formula, space group, theory, result, experimental value
LiTl2V3F12, R-3m, r2SCAN+U, m(V) 1.51 Bohr magnetons, -
NaCa₂PuO₆, No. 14, r2SCAN+U, mean atomic volume 13.6 Å^3/atom, -
Sr₂HfTcO₆, No. 225, r2SCAN shifted to the HSE06 gap, static refractive index n(0) 2.15; clamped-ion dielectric permittivity ε(∞) 4.61; 589 nm refractive index 2.24; direct absorption onset at α = 1 μm⁻¹ 3.43 eV; calculated blueshift of the absorption onset from the bandgap 1.21 eV; direct absorption onset at α = 10 μm⁻¹ 3.51 eV, -
CaFeF₅, No. 15, r2SCAN+U, mean atomic volume 14.5 Å^3/atom, CaFeF5 (P21/c): volume 14.11 Å³/atom (diffraction)
SrPtAu, No. 74, DFT-r2SCAN, PDOS(EF) of strontium 4d orbitals per eV per atom of Sr 0.21; PDOS(EF) of platinum 5d orbitals per eV per atom of Pt 0.13; PDOS(EF) of gold 5d orbitals per eV per atom of Au 0.049, -
VMn₃Rh₄, No. 47, DFT-r2SCAN, ε2^inter(3 eV) 16; ε2^inter(5 eV) 9.5, -
PdAg, No. 187, DFT-r2SCAN, ε2^inter(0.5 eV) 20; ε2^inter(0.75 eV) 18; ε2^inter(1 eV) 21; ε2^inter(1.25 eV) 18; ε2^inter(1.5 eV) 17; ε2^inter(2 eV) 14, -
Ba₃Cu₂Sc₂O₅S₂, No. 139, DFT-HSE06, calculated bandgap 2.97 eV, "band gap 3.27 eV (powder, diffuse reflectance)"
Th3P4-type U₃Sb₄, -, r2SCAN+rVV10, reflectance at a wavelength of 450 nm 47 %; reflectance at a wavelength of 550 nm 48 %; reflectance at a wavelength of 633 nm 49 %; reflectance at a wavelength of 650 nm 48 %, -
Pd3Cu3Zn2, Pmmm, DFT-r2SCAN, smallest copper–copper separation d_min 2.56 Å; dNN(Pd–Zn) 2.59 Å; dNN(Pd–Cu) 2.60 Å, -
ZrIrAs, Imm2, DFT-r2SCAN, occupation n_4p per As atom 3.6; As 4p-band center vs. EF (occupied states) -4.84 eV, -
gallium metaphosphate (GaP₃O₉), No. 9, DFT-r2SCAN, Pugh ratio (K/G) 1.29; speed of sound (longitudinal) 6.59 km/s; transverse elastic wave velocity vt 4.06 km/s; vm 4.48 km/s; Debye temperature 583 K; minimum lattice thermal conductivity 1.6 W/(m K), -